Simulation summary

Formula  Space group  System  experiment  Theory  Remark  Atomic volume [Å³ per atom]
CoIrZrMg  F-43m  +1.5% biaxial strain in the (110) plane  -  HSE06  -  15.7
wurtzite-stannite Cu2MgSiSe4  -  -  volume = 21.98 Å³/atom (293 K, diffraction)  r2SCAN  -  22.0
IrSrGe3  Fmm2  -  -  PBEsol  -  19.9
Ga2Sc  P21/m  -  Ga2Sc (Imma): volume = 18.06 Å³/atom (diffraction)  PET-OMAD-S (machine-learned potential)  -  17.8
BiNiBaO6  P312  -  -  PBEsol  -  15.1
Sc4Se3SCl4  Fmm2  +2% biaxial strain in the (001) plane  -  HSE06+D3(BJ)  -  24.0
SiSn  P63mc  -  -  r2SCAN  -  27.2
InGeTe3  P-31m  -  -  optB88-vdW  -  32.8
bct Si  I4/mmm  at 6 GPa  Si (Fd-3m) at ambient pressure: volume = 20.02 Å³/atom (298 K, diffraction)  r2SCAN  -  20.0
Hg2CdMgTe4  Cm  -  -  MACE-MPA-0 (machine-learned potential)  -  36.4
WMo3O12  P1  -  -  r2SCAN  -  13.2
TlLi2PBr6  R-3  -  -  PBEsol  -  28.8
gamma-MoC  P-6m2  -2% biaxial strain in the (0001) plane  -  HSE06  -  9.8
BiPd4Pt  C2/m  -  -  PBEsol  -  16.1
epsilon-InSe  -  at 4 GPa  -  r2SCAN+D3(BJ)  -  26.6
AlTa3C2 MAX phase  -  +0.5% uniaxial strain along [0001]  unstrained AlTa3C2 (P63/mmc): volume = 13.32 Å³/atom (293 K, diffraction)  r2SCAN+SOC  -  13.2
CsCaAs  P4/nmm  -  -  rSCAN  -  37.3
Co2HfGa  P4/mmm  -3% biaxial strain in the (001) plane  -  PBEsol  -  12.9
Au4TeSe5  I4/m  -  -  HSE06  -  21.2
HgB2C8As8  P-3m1  -  -  rVV10  -  26.3
Al2In2PAs3  P3m1  -  -  PET-MAD-S 1.6 (machine-learned potential)  -  24.9
AgBS2  C2/c  -2% biaxial strain in the (001) plane  -  r2SCAN+D3(BJ)  doubtful: it relaxed to a cell whose proportions differ from the given one's by over 8%  18.1
Tl2NaKI4  P2/m  -  -  PBEsol  -  39.6
HgCd2SeTeS  C2  -  -  r2SCAN  -  29.7